Simulation summary

rev-vdW-DF2 predicts that Sn6SiO8 (F-43m) (remark: doubtful: it includes the strain energy of another functional's geometry) has a formation energy of -1.75 eV atom⁻¹.

HSE06 gives the (110) surface of KVCl6 (F-43m) (6.8 Å film) an E_surf of 0.02 J m-2.

r2SCAN+rVV10 gives a N-on-S substitution in a sheet of zirconium disulfide (ZrS2) (1 in 24) (remark: doubtful) an E_vac − EF of 7.08 eV.

HSE06 predicts that Ti2WCu4Al intermetallic (P2_1/m) has a N(E) within ~0.4 eV of EF of 0.415 states/eV per atom.

PBEsol predicts that the (100) facet of zirconium tantalum tungsten carbide (ZrTa2WC4) (I-4m2) (11.2 Å film) has a N(E) within ~0.2 eV of EF of 0.324 states/eV per atom.

r2SCAN gives the (11-20) facet of SrAgBi intermetallic (R-3m) (10.0 Å film) a N(E) within ~0.2 eV of EF of 0.177 states/eV per atom.

HISS gives tetragonal indium monotelluride (I4/mcm) a calculated bandgap of 0.45 eV. Measurements on it find a band gap of 0.4 eV (tetragonal TlSe-type, 77 K, scanning tunnelling spectroscopy).

PBEsol gives the (10-10) facet of sodium lanthanum chloride (Na3LaCl6) (R-3) (8.1 Å film) a calculated minimum vertical band gap of 3.867 eV.